DFT results

tetragonal ZrTa2Pd9 (space group I4/mmm, tetragonal); DFT (r2SCAN); bulk modulus 211 GPa
cinnabar (HgS) (space group P3221); r2SCAN+rVV10; bulk modulus 25 GPa [measured: bulk modulus 19.4 GPa (powder, high-pressure X-ray diffraction to 20 GPa)]